First-principles data

Al2CrMoB2 in Amm2 by DFT-r2SCAN => formation energy from the elements -0.4 eV per atom
SnZrSb in Pnma by DFT-PBEsol => formation energy from the elements -0.5 eV per atom
CdNi8Ca3 in R-3m by DFT-r2SCAN => formation energy from the elements -0.1 eV per atom
CoLaO3 in P21/m by r2SCAN+U => formation energy from the elements -2.5 eV per atom; vs experimental value: CoLaO3 (R-3c): formation enthalpy -1232 kJ/mol (powder, 298.15 K, acid solution calorimetry)
TiCs2F6 in P-3m1 by DFT-r2SCAN => formation energy from the elements -3.5 eV per atom
AlHgF5 in C2/c by DFT-r2SCAN => formation energy from the elements -2.9 eV per atom
A15 SnMo3 in Pm-3n by DFT-PBEsol => formation energy from the elements 0.0 eV per atom
InBiBa2O6 in I4/mmm by DFT-r2SCAN => formation energy from the elements -2.1 eV per atom
Ca2Li2O3 in R-3m by PBE0 => formation energy from the elements -2.5 eV per atom
BeCs2SiO4 in F-43m by DFT-r2SCAN => formation energy from the elements -2.6 eV per atom
LiVO4H2 in P21 by DFT-r2SCAN => formation energy from the elements -1.9 eV per atom
GaYSe2 in R-3m by DFT-r2SCAN => formation energy from the elements -1.4 eV per atom
VZnLiO4 in R3 by DFT-r2SCAN => formation energy from the elements -2.3 eV per atom
Ni2RbSe2 in I4/mmm by DFT-PBE => formation energy from the elements -0.5 eV per atom
Ti2N2Se in P-3m1, no spin by r2SCAN+rVV10 => formation energy from the elements -1.6 eV per atom
β-UCdO4 by DFT-r2SCAN => formation energy from the elements -2.7 eV per atom
NbLi3Se4 in P-43m by r2SCAN+rVV10 => formation energy from the elements -1.1 eV per atom
InCl in Cmcm by r2SCAN+rVV10 => formation energy from the elements -1.0 eV per atom; vs experimental value: InCl (cubic, P213): formation enthalpy -186 kJ/mol
Ca5HO4 in I4/m by r2SCAN+rVV10 => formation energy from the elements -2.6 eV per atom
AgBa2Ge2 in Cmcm by DFT-PBE => formation energy from the elements -0.5 eV per atom
CuPN2 in I-42d by DFT-r2SCAN => formation energy from the elements -0.3 eV per atom
AlBe2CuTe4 in I-42m by HSE06+D3 => formation energy from the elements -0.4 eV per atom
Pt10Li5K2 in Amm2 by DFT-PBE => formation energy from the elements -0.5 eV per atom
Al2Be3Pd in R-3m by DFT-r2SCAN => formation energy from the elements -0.3 eV per atom